Volume: theory against experiment

Mg(ClO4)2 (P21/c). Calculations give 12.46 Å³/atom with r2SCAN+rVV10 and 12.86 Å³/atom with r²SCAN. Experiment gives 12.82 Å³/atom (296 K, diffraction).

ZnH6C5O4 (P2/c). Calculations give 9.14 Å³/atom with r2SCAN+rVV10. In the lab it is 9.66 Å³/atom (293 K, diffraction).

TeF4 (P212121). Calculations give 15.6 Å³/atom with r²SCAN, 16.09 Å³/atom with MACE-MPA-0+D3(BJ) (machine-learned potential), 16.05 Å³/atom with PBE+D3(BJ), 15.61 Å³/atom with HSE06+D3, 14.73 Å³/atom with r2SCAN+D4 and 14.15 Å³/atom with r2SCAN+rVV10. Measurements give 16.07 Å³/atom (diffraction).

C20H16N2O2 (P-1). Calculations give 9.26 Å³/atom with r2SCAN+rVV10. In the lab it is 9.71 Å³/atom (100 K, diffraction).